Simulation summary

Within GGA-PBEsol, 8H-SiC [P63mc] is found to have a theoretical E_g of 1.66 eV. Experiment gives it a band gap of 2.86 eV (8H, indirect, exciton gap).

Within r²SCAN, YScAlN3 [C2/m] is found to have a ΔE_f of -1.71 eV per atom.

Within MACE-MPA-0 (machine-learned potential), monoclinic indium gallium aluminum antimonide InGaAlSb3 [Cm, No. 8] is found to have a lowest Γ-point phonon frequency excluding acoustic modes (imaginary reported as negative) of 51.53 cm^-1.

monoclinic tungsten molybdenum oxide WMo3O12 [Pm, No. 6] (+2.4% biaxial strain parallel to (001), zero out-of-plane strain) was studied in r²SCAN+rVV10, where its lowest Γ-point phonon frequency excluding acoustic modes (imaginary reported as negative) equals 37.52 cm^-1.

hexagonal TlSr2AsI2 [P-6m2, No. 187] (+2.25% equibiaxial strain in (0001)) was studied in PET-MAD-S 1.6 (machine-learned potential) (remark: without LO-TO splitting), where its highest Γ-point phonon frequency equals 163 cm^-1.

α-quartz SiO2 [P3221, No. 154] (+1.2% equibiaxial strain in (0001)) was studied in GGA-PBEsol, where its effective mass of electrons equals 0.50 m₀. As measured, SiO2 (amorphous) has an electron mass of 0.5 m_e (film, tunnelling effective mass, thermally grown thin oxide, Fowler-Nordheim tunnelling).

orthorhombic titanium molybdenum phosphide TiMoP [Pmn21, No. 31] (+2.4% equibiaxial strain in (001)) was studied in PET-MAD-S 1.6 (machine-learned potential), where its energy difference ΔE with respect to the unstrained lattice equals 17.84 meV atom⁻¹ and its average in-plane stress (tensile positive) equals 8.178 GPa.

Within MACE-MPA-0 (machine-learned potential), NiAl4 [R-3m] is found to have a cell volume per atom of 14.9 Å³/atom.

Within HSEsol, laurite (RuS2) is found to have a theoretical smallest direct gap of 1.930 eV. When it is measured, the smallest direct gap is 1.85 eV.

Within GGA-PBEsol, rhombohedral BiTlSeTe [R3m, No. 160] (-2% equibiaxial strain in (0001)) is found to have an energy difference ΔE with respect to the unstrained lattice of 4.817 meV atom⁻¹ and an average in-plane stress (tensile positive) of -1.240 GPa.

Within GGA-PBEsol, monoclinic InLuO2Se [P2/m, No. 10] (under 10 GPa pressure) is found to have a cell length a of 4.217 Å, a unit-cell parameter b of 3.346 Å, a lattice parameter c of 5.981 Å, a density of 8.277 g/cm3, an average nearest-neighbour interatomic distance of 2.199 Å and an average Lu-site bond length (2 nearest neighbors) of 2.058 Å.

Within GGA-PBE, rock-salt MgO is found to have a bulk modulus K of 152 GPa. In experiments on it, the bulk modulus is 167 GPa (300 K).

Within LDA, tetragonal SnMgGe2O4 [I4mm, No. 107] (under 2 GPa pressure) is found to have a cell volume per atom of 14.3 Å³/atom.

Within GGA-PBEsol, orthorhombic rhodium cobalt arsenide RhCoAs [Pnma, No. 62] (ε_[010] = +1.2%, uniaxial) is found to have a total magnetic moment per atom of 0.12 μB per atom.

Within GGA-PBEsol, rock-salt SrTe [Fm-3m] (+1.5% biaxial strain in the (001) plane) is found to have a total (electronic + ionic) dielectric constant of 12.0.

A sheet of Bi3SbTe6 was studied in r²SCAN, where its electron affinity (EA) equals 4.36 eV.

Within PBE+D3(BJ), Sb2Se3 [Pnma] (+0.75% biaxial strain in the (100) plane) is found to have a cell length a of 11.60 Å, a unit-cell parameter b of 4.019 Å, a lattice parameter c of 11.40 Å, a density of 6.007 g/cm3, an average nearest-neighbour interatomic distance of 2.690 Å and a d_min(Se–first shell) of 2.637 Å. In experiments on Sb2Se3 (orthorhombic, Pnma), a = 11.775, b = 3.975, c = 11.626 Å (300 K, Pnma setting, powder XRD, on the paper's own axes). In experiments on unstrained Sb2Se3 (Pnma), the density is 5.81 g/cm³ (300 K).

Within GW (G₀W₀@PBE), trigonal CrWS2Se2 [P3m1, No. 156] (-3% equibiaxial strain in (0001)) is found to have a theoretical E_g of 1.07 eV.

Within PET-OMat-S (machine-learned potential), NaRhGe3 [I4mm] (remark: without LO-TO splitting) is found to have a highest Γ-point phonon frequency of 227 cm^-1.

Mn4CoB2P [I4/mcm] was studied in GGA-PBE, where its cell volume per atom equals 9.8 Å³/atom.

Within MACE-MPA-0 (machine-learned potential), orthorhombic iron chromium oxide Fe2CrO4 [Imma, No. 74] is found to have a lowest Γ-point phonon frequency excluding acoustic modes (imaginary reported as negative) of 136.9 cm^-1.

Within GW (G₀W₀@PBE), monoclinic gallium aluminum nitride Ga3AlN4 [Pm, No. 6] (-2.25% equibiaxial strain in (001)) is found to have a theoretical smallest direct gap of 3.887 eV. Experiment gives Ga3AlN4 (alloy, P63mc) a band gap of 3.95 eV (film, 106 nm, 300 K, spectroscopic ellipsometry).

Within PET-MAD-S 1.6 (machine-learned potential), tetragonal yttrium tantalum niobium oxide Y2TaNbO8 [P-4m2, No. 115] (-1% equibiaxial strain in (100)) is found to have a cell volume per atom of 14.5 Å³/atom.

monoclinic zirconium vanadium silicide ZrVSi4 [P2, No. 3] was studied in r²SCAN, where its cell volume per atom equals 14.6 Å³/atom.